Calculated properties

Within GGA-PBEsol, the ruthenium cobalt nickel germanide RuCo2NiGe2 (P3m1) (constrained to the RuCo2NiSi2 lattice) is found to have a net moment of 0.13 μB/atom.
VMo3S7Se (P3m1) (constrained to the TaMo3S7Se lattice) was studied in LDA, where its net moment equals 0.05 μB/atom.
Pd3RhNi intermetallic (Cm) was studied in mBEEF, where its net moment equals 0.67 μB/atom.
the neptunium rhodium germanide NpRh2Ge2 (I4/mmm) was studied in r²SCAN, where its net moment equals 0.88 μB/atom.
NpNi2 intermetallic (R-3m) was studied in r²SCAN, where its net moment equals 0.00 μB/atom. As measured, NpNi2 (Laves phase, Fd-3m) has a saturation moment per atom of 0.367 μB (polycrystal, 5 K, extrapolated to saturation).
Within HSE, the manganese germanide Mn7Ge (Fm-3m) is found to have a net moment of 3.62 μB/atom.
Within GGA-PBEsol, chromium triiodide (Pm-3m) is found to have a net moment of 0.97 μB/atom. As measured, CrI3 (R-3) has a saturation moment per atom of 0.75 μB (SQUID magnetometry).
Within r²SCAN, NbMnIn intermetallic (P6_3/mmc) is found to have a net moment of 0.88 μB/atom.
Within r²SCAN, CoNiPt2 intermetallic (P-1) is found to have a net moment of 0.91 μB/atom.
CrPt6In (P4/mmm) was studied in LDA, where its net moment equals 0.28 μB/atom.
the rubidium iron gallium fluoride RbFeGaF6 (P312) (under +2.4% shear between [0001] and [1-100]) was studied in HSE, where its net moment equals 0.44 μB/atom.
Heusler NbCo2Al was studied in vdW-DF2, where its net moment equals 0.50 μB/atom. Measurements on it find a saturation moment per atom of 0.338 μB (at 4.2 or 5 K).
Within HSE, Co3AuAl4 intermetallic (P3m1) is found to have a net moment of 0.66 μB/atom.
VPt3Se6Te2 (P3m1) ([11-20] axis strained uniaxially by +1%) was studied in r²SCAN+D3(BJ), where its net moment equals 0.13 μB/atom.
Within HSE, Mn4SnSe8 (R-3m) (spins alternating (10-10) planes) is found to have a net moment of 0.08 μB/atom.
Within r²SCAN, the cobalt titanium oxide CoTi2O4 (Fd-3m) (remark: doubtful) is found to have a net moment of 0.14 μB/atom.
WIr2Co intermetallic (Amm2) was studied in PBEsol+SOC, where its net moment equals 0.15 μB/atom.
Within PBEsol+SOC, Pt10NiPd (P2/m) is found to have a net moment of 0.06 μB/atom.
Within PBEsol+SOC, CoPt7 intermetallic (Fm-3m) (ferromagnetic) (remark: doubtful) is found to have a net moment of 0.46 μB/atom.
Within LDA, NbCo4Pt intermetallic (F-43m) is found to have a net moment of 0.60 μB/atom.
Within SOGGA11, Fe4Co3Ni intermetallic (I4/mmm) is found to have a net moment of 2.04 μB/atom.
Ni5B2 (Cmmm) was studied in mBEEF, where its net moment equals 0.26 μB/atom.
MnIr7 intermetallic (I4/mmm) was studied in HSE, where its net moment equals 0.00 μB/atom.
Within rSCAN, lithium hexafluoromolybdate(IV) (P312) ((0001) plane strained biaxially by -1.5%) is found to have a net moment of 0.22 μB/atom.
GdPdAl intermetallic (P-62m) was studied in PBEsol+SOC, where its net moment equals 2.36 μB/atom.
Within mBJ, the rubidium copper manganese telluride RbCuMnTe2 (I-4m2) ([001] axis strained uniaxially by +1.2%) is found to have a net moment of 1.00 μB/atom.
CrGaB2O6 (R-3) (parallel spin configuration) was studied in r²SCAN, where its net moment equals 0.30 μB/atom.
NiC2N2SeS (Cm) (120° magnetic spiral) was studied in rev-vdW-DF2, where its net moment equals 0.00 μB/atom.
Within GGA-PBEsol, AgCu4CoSn2 (Pmm2) (-2% biaxial strain in the (010) plane) (remark: doubtful) is found to have a net moment of 0.07 μB/atom.
Within WC, Ag2CrSe2F (Pmmn) (ferromagnetic) is found to have a net moment of 0.50 μB/atom.
cesium manganese bromide (P6_3/mmc) ((0001) plane strained biaxially by +2%) was studied in r²SCAN (remark: not the ground state), where its net moment equals 1.00 μB/atom.
the vanadium hafnium tantalum sulfide VHfTaS6 (R3) was studied in v2-sregTM, where its net moment equals 0.22 μB/atom.